When intermetallic Cs4Na2Tl2Pb7 in C2 is calculated with DFT (r2SCAN), the mean atomic volume is 47.3 Å^3/atom.
When LiEu2NiN2 in Pmmm is calculated with DFT (r2SCAN), the mean atomic volume is 16.1 Å^3/atom.
When potassium sodium chromium oxide (K3NaCr2O10) in C2/m (without spin polarization) is calculated with DFT-PBE, the mean atomic volume is 16.2 Å^3/atom.
When Li7Fe6O12F in R-3 is calculated with r2SCAN+U, the mean atomic volume is 8.9 Å^3/atom.
We ran DFT (r2SCAN) on silver bismuth vanadium oxide (AgBi2VO6) in Cc and found that its mean atomic volume is 15.4 Å^3/atom.
When intermetallic Zr2Ti3GaSn3 in P6_3/mcm is calculated with DFT (r2SCAN), the mean atomic volume is 19.5 Å^3/atom.
We ran DFT (r2SCAN) on potassium beryllium sulfide (K2BeS2) in P2_1/c and found that its mean atomic volume is 24.6 Å^3/atom.
We ran DFT-PBEsol on Tl2HgF8 in Cm and found that its mean atomic volume is 12.9 Å^3/atom.
We ran DFT (r2SCAN) on rubidium potassium copper fluoride (RbKCu2F6) in P4/mcc and found that its mean atomic volume is 13.7 Å^3/atom.
When intermetallic Li5SmPb2 in I4_1/amd is calculated with DFT (r2SCAN), the mean atomic volume is 20.1 Å^3/atom.
When FeO(OH) in Pca2_1 is calculated with r2SCAN+rVV10, the mean atomic volume is 7.8 Å^3/atom. In the lab, FeO(OH) (Cmc21) shows a volume of 9.32 Å³/atom (diffraction).
We ran r2SCAN+D4 on C3H3S2Br in P21/m and found that its mean atomic volume is 16.0 Å^3/atom.
When szomolnokite (FeSO4·H2O) in C2/c is calculated with DFT-PBEsol, the mean atomic volume is 10.1 Å^3/atom. As measured, it has a volume of 10.12 Å³/atom (diffraction).
When SmBi2O4Cl in P4/mmm is calculated with r2SCAN+rVV10, the mean atomic volume is 16.9 Å^3/atom. Experiment gives it a volume of 16.90 Å³/atom (diffraction).
We ran DFT (r2SCAN) on intermetallic YNi2Zn7 in P6/mmm and found that its mean atomic volume is 14.8 Å^3/atom.
When hexagonal La2O3 in P-3m1 is calculated with DFT-PBEsol, the mean atomic volume is 16.0 Å^3/atom. When La2O3 (Ia-3) is measured, the volume is 18.62 Å³/atom (diffraction).
We ran DFT (r2SCAN) on calcite-type ScBO3 in R-3c and found that its mean atomic volume is 10.0 Å^3/atom. Experimentally, ScBO3 (R-3c) has a volume of 9.93 Å³/atom (diffraction).
When Ho3Pt4Al4 in Immm is calculated with DFT-PBE, the mean atomic volume is 19.1 Å^3/atom.
When Ti3Fe3Ge2Si in P-62m is calculated with DFT (r2SCAN), the mean atomic volume is 13.7 Å^3/atom.
When cesium silicide (Cs4Si5) in I4 is calculated with DFT (r2SCAN), the mean atomic volume is 39.9 Å^3/atom.
We ran DFT (r2SCAN) on LaNi3Cu2Ge3 in Cmcm and found that its mean atomic volume is 15.3 Å^3/atom.
When NaGeNbO5 in C2/c is calculated with DFT (r2SCAN), the mean atomic volume is 12.8 Å^3/atom. When NaGeNbO5 (P21/c) is measured, the volume is 12.87 Å³/atom (diffraction).
We ran DFT (r2SCAN) on zirconium beryllium telluride (Zr7Be2Te2) in Imm2 and found that its mean atomic volume is 21.1 Å^3/atom.
When Ba3As2S8 in C2 is calculated with DFT (r2SCAN), the mean atomic volume is 27.4 Å^3/atom.